DFT results

When In7GaSb8 (space group F-43m, No. 216) is calculated with HSE06+D3, the calculated band gap with spin-orbit coupling is 0.20 eV, the density is 5.87 g/cm³ and the energy above competing phases is 9 meV/atom.

We ran r²SCAN+U on a MgV3O7(010) slab (space group Pnma, No. 62) (on: anion) and found that its adsorption energy of H on an anion is -0.71 eV.

When Na2GeTeO6 (space group P-31c) is calculated with DFT-r2SCAN, the formation energy is -1.67 eV per atom.

We ran DFT-r2SCAN on W24Mo7Sb (space group Fm-3m, No. 225) (remark: with spin-orbit coupling) and found that its energy above competing phases is 69 meV/atom.

When the (11-20) surface of La3MgBi5 (space group P63/mcm) is calculated with DFT-PBEsol, the surface energy is 0.67 J/m².

We ran DFT-r2SCAN on Ta5B2P (space group I4/mcm, No. 140) and found that its density is 14.58 g/cm³, its energy above competing phases is -47 meV/atom, its cohesive energy is 7.77 eV/atom and its states at Fermi level is 0.17 per eV per atom.

We ran DFT-r2SCAN on bismuth zinc oxyborate (space group Pba2, No. 32) and found that its density is 7.01 g/cm³, its energy above competing phases is -6 meV/atom and its cohesive energy is 5.13 eV/atom. In the lab, it shows a density of 7.036 g/cm³ (orthorhombic, single crystal).

When LaSiO3F (space group P-62c, No. 190) is calculated with DFT-HSE06, the volume is 13.2 Å³ per atom. As measured, it has a volume of 13.15 Å³/atom (diffraction).